Computed values

Si2O(BO3)2 [P321] by DFT (r2SCAN) -> atomic volume 13.1 Å3/atom
Sc6AlB10S2 [P-6m2, no. 187] by DFT (r2SCAN) -> atomic volume 11.2 Å3/atom
Cs4ICl [R-3m] by vdW-DF3-opt2 -> atomic volume 66.5 Å3/atom
Mg2PbN [R-3m, no. 166] by DFT (r2SCAN) -> atomic volume 18.6 Å3/atom
LiMgGa2 [P42/mnm, no. 136] by DFT (r2SCAN) -> atomic volume 18.1 Å3/atom
MgNi3O4 [Pm-3m, no. 221] by DFT (r2SCAN) -> atomic volume 9.1 Å3/atom
cubic SrVO3 [Pm-3m] by DFT (r2SCAN) -> atomic volume 11.3 Å3/atom [experiment: volume = 11.35 Å³/atom (diffraction)]
GaAl3Se6 [P1] by DFT (r2SCAN) -> atomic volume 25.3 Å3/atom
TiSn5O12 [Pc, no. 7] by hybrid DFT (HSE06) -> atomic volume 11.8 Å3/atom
Sr6Sn2NF [Fm-3m, no. 225] by r2SCAN+rVV10 -> atomic volume 28.0 Å3/atom
Cs2NaIrF6 [Fm-3m] by DFT (r2SCAN) -> atomic volume 16.7 Å3/atom
Ti2V7Ag3Cd4 [P4/mmm, no. 123] by DFT (PBEsol) -> atomic volume 15.7 Å3/atom
Cu2TaNb3O11 [P-1] by r2SCAN+U -> atomic volume 12.4 Å3/atom
Fe9Ga2Ge3Te8 [P3m1, no. 156] by DFT (r2SCAN) -> atomic volume 22.2 Å3/atom
Cs2NiO2 [I4/mmm, no. 139] by r2SCAN+U -> atomic volume 26.3 Å3/atom
MoO3 [P-1, no. 2] by r2SCANh -> atomic volume 13.4 Å3/atom [experiment: MoO3 (Pnma): volume = 12.69 Å³/atom (diffraction)]
InAs3Te6 [Cm, no. 8] by HSEsol -> atomic volume 28.6 Å3/atom
Mg3Bi2Sb2 [R-3m, no. 166] by optB86b-vdW -> atomic volume 32.2 Å3/atom
(SF3)(BF4) [I222, no. 23] by r2SCAN+rVV10 -> atomic volume 19.4 Å3/atom [experiment: (SF3)(BF4) (Pnma): volume = 13.77 Å³/atom (diffraction)]
Ag4Ni2(TeO6)(TeO3) [Cm, no. 8] by r2SCAN+U -> atomic volume 13.8 Å3/atom
TiWRe2 [R-3m, no. 166] by DFT (r2SCAN) -> atomic volume 15.2 Å3/atom
Mg2RuIrO6 [R3, no. 146] by DFT (r2SCAN) -> atomic volume 10.4 Å3/atom
PaTe5 [Cmcm, no. 63] by r2SCAN+rVV10 -> atomic volume 37.0 Å3/atom
Ca3BC17 [Amm2] by DFT (r2SCAN) -> atomic volume 10.5 Å3/atom